Computed values

compound & space group & case & theory & result & experiment \\
\hline
tetragonal BaCoS$_2$ & I$\bar{4}$2d, tetragonal & - & r2SCAN meta-GGA & highest magnetic moment on any atom 2.23 μB; magnetization 0.00 T; FM stabilisation energy against the most favourable competing order -94 meV per magnetic atom & BaCoS2 (P4/nmm): ordered moment = 3 μB (for Co, roughly, by neutron diffraction, on a powder) \\
orthorhombic CuGaLa & Pnma, orthorhombic & - & r2SCAN meta-GGA & magnetic moment 0.00 μB per atom & - \\
tetragonal S$_3$SnTl$_4$ & I4/mcm, tetragonal & - & HSE06 hybrid DFT & theoretical bandgap 0.00 eV & - \\
A15 triniobium tin & Pm$\bar{3}$n, cubic & - & DFT (PBE) & V/N 18.8 Å^3/atom & volume = 18.49 Å³/atom (diffraction) \\
rhombohedral CoCs$_2$F$_6$Pd & R$\bar{3}$m, rhombohedral & - & r2SCAN+U & crystallographic density D$_x$ 5.31 g/cm^3; energy relative to competing phases 17 meV/atom & - \\
hexagonal Co$_3$CsTe$_3$ & P6$_3$/m, hexagonal & - & r2SCAN+rVV10 & crystallographic density D$_x$ 6.19 g/cm^3; cohesive energy of the solid 3.63 eV per atom & - \\
rhombohedral N$_2$UZr & R$\bar{3}$m, rhombohedral & - & DFT (PBE) & highest magnetic moment on any atom 1.22 μB; magnetization 0.00 T; magnitude of the spin polarisation of the Fermi-level density of states 0.0 %; FM stabilisation energy against the most favourable competing order -3 meV per magnetic atom & - \\
monoclinic F$_6$HgMg$_2$(001) slab & C2/m, monoclinic & - & HSE06, with the vacuum from r2SCAN & HSE06-calculated ionization energy (IE) 9.38 eV; electron affinity (EA) from the HSE06 hybrid functional 4.73 eV & - \\
NaMnWCl6 & R3 & - & DFT (PBE) & magnetization μ_0M (PBE) 0.11 T & - \\
trigonal CrHLi$_2$O$_2$ & P$\bar{3}$m1, trigonal & - & r2SCAN meta-GGA & G-modulus 68 GPa; Young's modulus of elasticity 165 GPa & - \\
rhombohedral InLuN$_2$ & R$\bar{3}$m, rhombohedral & - & r2SCAN meta-GGA & ΔH$_f$ -0.99 eV per atom & - \\
trigonal caesium hexafluorotitanate & P$\bar{3}$m1, trigonal & - & r2SCAN+rVV10 & magnetic moment 0.00 μB per atom & - \\
orthorhombic LuO$_6$U$_2$ & Immm, orthorhombic & - & r2SCAN meta-GGA & V/N 12.7 Å^3/atom & - \\
silica sodalite (SiO2) & Im-3m & - & DFT (PBE) & theoretical bandgap 5.41 eV & SiO2 (phase not stated): band gap = 9.0 eV (indirect) \\
monoclinic CoFe$_3$Mn$_2$O$_8$ & Cm, monoclinic & - & r2SCAN meta-GGA & theoretical bandgap 0.27 eV & - \\
monoclinic radium azide & C2/c, monoclinic & - & r2SCAN meta-GGA & theoretical bandgap 3.71 eV & - \\
tetragonal LiDFP & P$\bar{4}$2$_1$m, tetragonal & - & rev-vdW-DF2 & theoretical smallest direct bandgap minus fundamental bandgap of an isolated layer 0.12 eV; ionisation energy of a free-standing layer 8.34 eV; work function difference ΔΦ between the two faces of a free-standing layer 0.00 eV; theoretical bandgap difference ΔE$_g$ (isolated layer minus bulk crystal) 0.19 eV; total magnetic moment per area of an isolated single layer 0 μB per nm² & - \\
tetragonal Ba$_2$Bi$_2$CaMn$_2$O$_2$ & I4/mmm, tetragonal & double counting: following, kelvin: 600 & PBEsol+DMFT at 600 K & magnetic-ion share of the DOS at whichever edge of that gap has the smaller share 13 % & - \\
triclinic AlLiO$_8$Si$_3$ & P1, triclinic & - & r2SCAN meta-GGA & V/N 14.3 Å^3/atom & - \\
tetragonal As$_3$Na$_2$RbZn$_3$ & P4/nmm, tetragonal & - & r2SCAN meta-GGA & ΔH$_f$ -0.53 eV per atom & - \\
cubic BrIrSe & F$\bar{4}$3m, cubic & - & r2SCAN+D4 & ΔH$_f$ -0.34 eV per atom & - \\
monoclinic BBeLiO$_3$ & P2$_1$, monoclinic & - & HSE06 hybrid DFT & theoretical bandgap 8.48 eV & - \\
triclinic N$_{12}$P$_5$Sr$_9$ & P$\bar{1}$, triclinic & - & HSE06 hybrid DFT & ΔH$_f$ -1.03 eV per atom & - \\
monoclinic As$_6$Br$_6$O$_4$Se$_2$ & C2, monoclinic & - & r2SCAN+D4 & crystallographic density D$_x$ 3.57 g/cm^3; energy relative to competing phases 88 meV/atom & - \\
orthorhombic copper iron selenide & Fmm2, orthorhombic & - & r2SCAN meta-GGA & highest magnetic moment on any atom 3.38 μB; magnetization 0.00 T; FM stabilisation energy against the most favourable competing order -404 meV per magnetic atom & - \\
monoclinic I$_7$LaSr$_2$ & P2$_1$/m, monoclinic & - & r2SCAN+rVV10 & crystallographic density D$_x$ 4.42 g/cm^3; energy relative to competing phases 66 meV/atom; cohesive energy of the solid 3.64 eV per atom & - \\
orthorhombic F$_5$NaTi & I2$_1$2$_1$2$_1$, orthorhombic & - & r2SCAN meta-GGA & theoretical direct band gap 5.09 eV & - \\
KNaCaBr4 & Imma & - & r2SCAN+rVV10 & magnetic moment 0.00 μB per atom & - \\
monoclinic CoF$_6$FeMn & Cm, monoclinic & - & r2SCAN+U & theoretical direct band gap 3.16 eV & - \\
monoclinic CsF$_5$Zn$_2$ & Cc, monoclinic & spin-restricted & DFT (PBE) & crystallographic density D$_x$ 3.98 g/cm^3; cohesive energy of the solid 3.50 eV per atom & - \\
Cd2P2O7 & C2/m & - & r2SCAN+U & magnetic moment 0.00 μB per atom & - \\
CdNi2F7 & C2/c & - & r2SCAN+U & highest magnetic moment on any atom 1.69 μB; magnetization 0.00 T; FM stabilisation energy against the most favourable competing order -11.7 meV per magnetic atom & - \\